When InTe (Fm-3m) at ambient pressure is measured, the volume is 29.22 Å³/atom (diffraction). Within SCAN, InTe [Pm3̄m, cubic] (at 6 GPa) is found to have an atomic volume of 25.2 Å³ per atom.
Hf₄AuCdC₂ [P6̄m2, hexagonal] was studied in DFT-r2SCAN, where its atomic volume equals 16.9 Å³ per atom.
SrCuO₂ [Cmcm, orthorhombic] was studied in PET-OMAD-S (machine-learned potential), where its atomic volume equals 14.0 Å³ per atom.
Within DFT-PBEsol, Ta₄IrAg₃Al₄ [Amm2, orthorhombic] (at 10 GPa) is found to have an atomic volume of 15.1 Å³ per atom.